With PET-OMat-S (machine-learned potential), we obtain for Fe8Zn (space group I4/mmm) a Hill-averaged shear modulus GH of 60.38 GPa, an E_Hill of 154.7 GPa, an elastic stiffness c11 of 165.5 GPa, an elastic stiffness c12 of 100.9 GPa, an elastic stiffness c13 of 90.90 GPa and an elastic stiffness c33 of 163.2 GPa.
With optB88-vdW, we obtain for HfZrV₆Ge₄ (space group Amm2, No. 38) (remark: doubtful: it includes the strain energy of another functional's geometry) a ΔHf of -0.4 eV/atom.
With LDA, we obtain for Ni₅Al₆ (space group Immm, No. 71) a ΔHf of -0.7 eV/atom.
Calculations on Cr6O (space group P-31m) with r²SCAN yield a calculated band gap Eg of 0.0 eV.
Calculations on Co₄Pt₃Ni (space group Immm, No. 71) with PBEsol yield an electronic DOS in a window of about ±0.2 eV centered on the Fermi energy of 1.109 states/eV per atom, a spin polarization around the Fermi energy of -59.84 % and a largest single-site spin moment (m_max) of 1.813 Bohr magnetons.
Calculations on Ba₂NiOsO₆ (space group Fm3̄m, No. 225) with PBEsol yield a density ρ of 8.112 g/cm3, an average nearest-neighbor distance ⟨dNN⟩ of 2.127 Å, an a-axis length of 7.976 Å and an average distance from the Ni site to its 4 nearest neighbors of 2.048 Å. As measured, it has a = 8.03 Å (4 K, neutron powder diffraction).
With HSE06, we obtain for CdMg4O5 (space group I4/mmm) a calculated band gap Eg of 3.0 eV.
Calculations on SrCa₅Pt₃Li₃ (space group Cm, No. 8) with HSE06 yield a mean atomic volume of 29 Å3/atom.
With HSE06, we obtain for Al₄As₃Sb (space group P4̄m2, No. 115) a median photon energy of the optical transitions of 5.017 eV.
With MS1, we obtain for CdZn5 (space group P-62m) an electronic DOS in a window of about ±0.2 eV centered on the Fermi energy of 0.313 states/eV per atom.
Calculations on LaTiNbO₆ (space group P3̄1c, No. 163) with TM (remark: doubtful) yield a conduction-band effective mass of 3.03 m_e.
Calculations on La₄SbP₂S (space group P2/m, No. 10) with optB88-vdW yield an electronic DOS in a window of about ±0.2 eV centered on the Fermi energy of 0.327 states/eV per atom.
With AM05, we obtain for Mg₂ZrGeO₆ (space group R3, No. 146) a calculated direct band gap of 4.060 eV.
With HSE06, we obtain for PbMoF₆ (space group P312, No. 149) (-3% strain applied along the [0001] axis) an a-axis length of 5.590 Å, a c-axis lattice parameter of 5.229 Å, a density ρ of 4.895 g/cm3, an average nearest-neighbor distance ⟨dNN⟩ of 2.021 Å, a shortest F–neighbor distance in the first coordination shell of 1.956 Å and a distance from F to its farthest first-shell neighbor of 1.956 Å.
Calculations on LaY2Co4Ga2 (space group C2/m) (+1.5% uniaxial strain along [001]) with r²SCAN yield a net spin moment of 0.6 μB/atom.
Calculations on Ni3CuAl6 (space group P3m1) with PBEsol yield a ΔHf of -0.5 eV/atom.